Simulation summary

DFT (LDA) run on MnBi2Te4 (R-3m) finished: volume = 30 Å³ per atom [experiment: volume = 31.69 Å³/atom (diffraction)]
PW91 run on (010) Al3As2Sb surface (#44), 12.5 Å slab finished: electron affinity = 4.3 eV
PET-MAD-S 1.6 (machine-learned potential) run on In4Ga2As2PSb3 (#5) finished: longitudinal speed of sound in a polycrystal = 4.003 km/s, transverse speed of sound in a polycrystal = 2.228 km/s, elastic Debye temperature = 240.7 K
DFT-PBEsol run on NbS2 (P63/mmc), neutral S vacancy, 24-atom cell (remark: doubtful) finished: density of states within about 0.4 eV of the Fermi level = 0.545 states/eV per atom
r²SCAN+rVV10 run on Ge2SiP3 (#8), 2D form, 2-layer stack finished: calculated smallest direct gap = 1.177 eV
HSE06@PBE run on 1T-HfSe2, 2D form, 1 monolayer finished: calculated band gap = 1.3 eV [experiment: bulk HfSe2 (1T octahedral layered, P-3m1): band gap = 1.13 eV]
DFT-PBEsol run on (11-20) KAsF6 surface (#148), 3.7 Å slab finished: electron affinity = 3.8 eV
DFT-PBE run on (001) KNaTe surface (#62), 18.8 Å slab finished: surface energy = 0.3 J/m²
TPSS run on HfTiVN3 (#156), neutral point defect Vac_{Hf}, 24-site supercell finished: density of states within about 0.4 eV of the Fermi level = 0.405 states/eV per atom
DFT-HSE06 run on (10-10) 2H-AlP surface, 16.7 Å slab finished: ionization potential = 6.2 eV
PET-OMAD-S (machine-learned potential) run on Sc2S2Se (#119) finished: volume = 24 Å³ per atom
TPSS run on SnSiGeO6 (#1), neutral point defect V_{O} (site 5 of 6), 27-atom supercell, referenced to the pure elements (remark: doubtful: it includes the strain energy of another functional's geometry) finished: formation energy = 2.5 eV